{"compound": "Sr2CdAu", "space_group": "Amm2", "system": "on the lattice of Sr2MgAu", "method": "MS-B86bl", "average DOS within approximately ±0.2 eV of the Fermi level [states/eV per atom]": 0.683, "mean Fermi velocity ⟨vF⟩ [10⁵ m/s]": 4.407}
{"compound": "LaSc3S4", "space_group": "Pm-3m", "system": "-1.5% biaxial strain in the (001) plane", "method": "HSE12", "average DOS within approximately ±0.2 eV of the Fermi level [states/eV per atom]": 0.415, "elastic strain energy [meV atom⁻¹]": 7.723, "average of the two in-plane principal stresses (tension taken as positive) [GPa]": -4.310}
{"compound": "TaTi3Mo4", "space_group": "Pmmm", "method": "AM05", "average DOS within approximately ±0.2 eV of the Fermi level [states/eV per atom]": 1.510}
{"compound": "Pt₇Ni₂", "space_group": "P3̄1m", "system": "(112̄0) plane strained biaxially by +2.4%, remaining dimensions unchanged", "method": "HSE12s", "average DOS within approximately ±0.2 eV of the Fermi level [states/eV per atom]": 0.437, "spin polarisation of the electronic states near the Fermi level [%]": -32.46, "maximum spin magnetic moment on a single atom [μB]": 1.667}
{"compound": "L12 Mn₃Ge", "space_group": "Pm3̄m", "method": "DFT-PBEsol", "average DOS within approximately ±0.2 eV of the Fermi level [states/eV per atom]": 1.125, "mean Fermi velocity ⟨vF⟩ [10⁵ m/s]": 1.858, "spin polarisation of the electronic states near the Fermi level [%]": 62.02, "maximum spin magnetic moment on a single atom [μB]": 1.672, "measured": "ordered moment 0.87 μB (powder, for Mn, saturation magnetisation per Mn)"}
{"compound": "Ge₃Sn", "space_group": "P3m1", "method": "WC", "average DOS within approximately ±0.2 eV of the Fermi level [states/eV per atom]": 0.198}
{"compound": "ZrVNbN₃", "space_group": "P3m1", "system": "cell parameters taken from ZrTiNbN₃", "method": "DFT-HSE06", "average DOS within approximately ±0.2 eV of the Fermi level [states/eV per atom]": 0.438}
{"compound": "BaAg₅", "space_group": "F4̄3m", "method": "WC", "average DOS within approximately ±0.2 eV of the Fermi level [states/eV per atom]": 0.635}
{"compound": "Hf₃Au₂", "space_group": "I4/mmm", "method": "DFT-HSE06", "average DOS within approximately ±0.2 eV of the Fermi level [states/eV per atom]": 0.822, "Hill shear modulus [GPa]": 59.44, "E_VRH [GPa]": 155.1, "C11 [GPa]": 185.4, "C12 [GPa]": 101.1, "C13 [GPa]": 113.0}
{"compound": "Pd5Ag2Cu", "space_group": "I4/mmm", "method": "vdW-DF-cx", "remark": "doubtful", "average DOS within approximately ±0.2 eV of the Fermi level [states/eV per atom]": 0.725}
{"compound": "CuAuZnGeTe₄", "space_group": "I4̄", "method": "PBEsol+D3(BJ)", "average DOS within approximately ±0.2 eV of the Fermi level [states/eV per atom]": 0.108}
{"compound": "Y₂TeS", "space_group": "R3̄m", "method": "optB88-vdW", "average DOS within approximately ±0.2 eV of the Fermi level [states/eV per atom]": 0.375, "mean Fermi velocity ⟨vF⟩ [10⁵ m/s]": 3.610}
{"compound": "Co2CuAl", "space_group": "Fm-3m", "method": "r²SCAN-L", "average DOS within approximately ±0.2 eV of the Fermi level [states/eV per atom]": 1.126, "mean Fermi velocity ⟨vF⟩ [10⁵ m/s]": 2.209, "spin polarisation of the electronic states near the Fermi level [%]": -75.67, "maximum spin magnetic moment on a single atom [μB]": 0.695}
{"compound": "FeNi₂Ge", "space_group": "Fm3̄m", "method": "WC", "average DOS within approximately ±0.2 eV of the Fermi level [states/eV per atom]": 0.800, "mean Fermi velocity ⟨vF⟩ [10⁵ m/s]": 3.416, "spin polarisation of the electronic states near the Fermi level [%]": -40.89, "maximum spin magnetic moment on a single atom [μB]": 2.738}
{"compound": "SrCu₂GeSi", "space_group": "I4mm", "system": "cell parameters taken from SrAg₂GeSi", "method": "HISS", "average DOS within approximately ±0.2 eV of the Fermi level [states/eV per atom]": 0.305}
{"compound": "BaCuGe", "space_group": "P6₃/mmc", "method": "r²SCAN+rVV10", "average DOS within approximately ±0.2 eV of the Fermi level [states/eV per atom]": 0.683}
{"compound": "copper germanium telluride", "space_group": "Imm2", "system": "uniaxial [001] strain of -1.5%", "method": "DFT-PBEsol", "average DOS within approximately ±0.2 eV of the Fermi level [states/eV per atom]": 0.182, "elastic strain energy [meV atom⁻¹]": 0.709, "longitudinal stress in uniaxial tension (+) or compression (−) [GPa]": -0.549}
{"compound": "nickel monoboride", "space_group": "Cmcm", "method": "HSE12", "average DOS within approximately ±0.2 eV of the Fermi level [states/eV per atom]": 0.158, "mean Fermi velocity ⟨vF⟩ [10⁵ m/s]": 8.586}
{"compound": "BaMg₂AuZn", "space_group": "I4mm", "method": "DFT-r2SCAN", "average DOS within approximately ±0.2 eV of the Fermi level [states/eV per atom]": 0.665, "isotropically averaged Drude plasma energy [eV]": 4.997, "in-plane Drude plasma frequency [eV]": 5.096, "c-axis unscreened plasma energy [eV]": 4.794, "mean ρ0 × λ over crystal directions [10⁻¹⁶ Ω m²]": 13.10, "resistivity–mean free path product in the basal plane [10⁻¹⁶ Ω m²]": 12.09}
{"compound": "zinc monoarsenide", "space_group": "P1̄", "method": "optB86b-vdW", "average DOS within approximately ±0.2 eV of the Fermi level [states/eV per atom]": 0.073}
{"compound": "TiV₂SiC₄", "space_group": "P3m1", "method": "DFT-PBEsol", "average DOS within approximately ±0.2 eV of the Fermi level [states/eV per atom]": 0.491, "Hill shear modulus [GPa]": 66.80, "E_VRH [GPa]": 180.8, "C11 [GPa]": 327.4, "C12 [GPa]": 140.7, "C13 [GPa]": 143.1}
{"compound": "TiMnCoSn", "space_group": "F4̄3m", "system": "(001) plane strained biaxially by +3%, remaining dimensions unchanged", "method": "DFT-PBEsol", "average DOS within approximately ±0.2 eV of the Fermi level [states/eV per atom]": 0.344, "mean Fermi velocity ⟨vF⟩ [10⁵ m/s]": 1.495, "elastic strain energy [meV atom⁻¹]": 32.33, "average of the two in-plane principal stresses (tension taken as positive) [GPa]": 11.90}
{"compound": "B₄AlPSb₄", "space_group": "R3m", "method": "DFT-PBEsol", "average DOS within approximately ±0.2 eV of the Fermi level [states/eV per atom]": 0.192}
{"compound": "Zr₂NbTaN₄", "space_group": "Pmm2", "method": "DFT (LDA)", "average DOS within approximately ±0.2 eV of the Fermi level [states/eV per atom]": 0.421}